With r2SCAN meta-GGA, we obtain for xenotime-type ScAsO4 a lattice thermal conductivity in its best direction at 300 K by the Boltzmann equation in r2SCAN of 11.77 W/(m K).
With r2SCAN+rVV10, we obtain for PbPo (Fm-3m, no. 225) a shear modulus of 25 GPa and a Young's modulus of 63 GPa.
Calculations on the (230) surface of ZnGa2GeN4 (Pmn21, no. 31) with r2SCAN+rVV10 yield a surface energy of 2.04 J/m².
With DFT (PBEsol), we obtain for orthorhombic MgGeN2 a volume of 11.8 Å³ per atom.
With r2SCAN+U with independent particles and HSE06's gap, we obtain for jacobsite (MnFe2O4) (gap: HSE06, wavelength: 589, thickness: 30) a spread of the onset of absorption between polarisations of 0.00 eV, an absorption coefficient at 589 nm of 0.51 per μm, a limiting solar efficiency of a film 30 nm thick of 5.1 % and an electronic permittivity by independent particles of 5.34.
With r2SCAN+U, we obtain for SrV3O7 (Pmmn) (remark: without LO-TO splitting) a highest zone-center phonon frequency of 1018 cm⁻¹.
With Boltzmann equation in r2SCAN, we obtain for rhombohedral Al4C3 (R-3m) a share of the lattice thermal conductivity that is tunnelling between modes at 300 K by the Boltzmann equation in r2SCAN of 1.19 %, a ratio of the best direction's lattice thermal conductivity to the worst's at 300 K by the Boltzmann equation in r2SCAN of 1.01, a lattice thermal conductivity in its worst direction at 300 K by the Boltzmann equation in r2SCAN of 28.24 W/(m K), a mean width of the phonons, as a share of their frequency, at 300 K by the Boltzmann equation in r2SCAN of 1.21 %, a mean lattice thermal conductivity at 300 K by the Boltzmann equation in r2SCAN of 28.42 W/(m K) and a mean lattice thermal conductivity in r2SCAN at 300 K in grains of 20 nm of 9.66 W/(m K).
Calculations on Zr3Ni3Sb4 (I-43d) with r2SCAN+rVV10 yield a volume of 18.6 Å³ per atom. As measured, it has a volume of 18.60 Å³/atom (295 K, diffraction).
With r2SCAN meta-GGA, we obtain for wurtzite HgSe a formation energy of -0.25 eV per atom. In experiments on HgSe (F-43m), the formation enthalpy is -10.4 kcal/mol (298 K).
With HSE06 hybrid DFT, we obtain for CaHgO2 (R-3m, no. 166) a calculated band gap of 3.81 eV.
With r2SCAN meta-GGA, we obtain for BaLa2ZnO5 (I4/mcm) a density of 6.74 g/cm³, an energy above competing phases of -18 meV/atom and a cohesive energy of 5.90 eV/atom.
Calculations on delafossite AgInO2 (R-3m) with r2SCAN+rVV10 yield a volume of 14.6 Å³ per atom. In the lab, AgInO2 (R-3m) shows a volume of 14.63 Å³/atom (diffraction).